First-principles data

## ScAlN2 (P3m1), +2.4% biaxial strain in the (0001) plane
DFT (PBEsol) results
remark: without LO-TO splitting
ω<sub>max</sub>(Γ): 642 1/cm

## rock-salt CsF (Fm-3m), at 3 GPa
DFT (PBEsol) results
bulk modulus B: 41 GPa
lab value: CsF (NaCl structure, Fm-3m) at ambient pressure: bulk modulus 23.5 GPa (298 K, adiabatic)

## vacancy-ordered double perovskite PbCs<sub>2</sub>Cl<sub>6</sub>
DFT (PBEsol) results
remark: without LO-TO splitting
ω<sub>max</sub>(Γ): 262 1/cm

## AlNiAgTi (P4mm, no. 99)
DFT (PBE) results
calculated band gap: 0.00 eV

## α-Ti, under 10 GPa pressure
DFT (PBEsol) results
Debye characteristic temperature from elastic data: 402.3 K
lab value: Ti (P63/mmc) at ambient pressure: Debye temperature 420 K (compiled low-temperature limit)

## Ruddlesden-Popper Ba2SnO4 (I4/mmm), -0.8% uniaxial strain along [001]
DFT (PBEsol) results
mean transverse strain ε<sub>trans</sub>: 0.239 %

## VMoN2 (Pmm2)
DFT (PBEsol) results
lowest zone-center optical phonon frequency (negative if imaginary): 236.4 1/cm

## AlB2-type YB2 (P6/mmm), at 8 GPa
DFT (PBE) results
average DOS within approximately ±0.2 eV of the Fermi level: 0.321 states/eV per atom
mean Fermi velocity ⟨v<sub>F</sub>⟩: 6.033 10⁵ m/s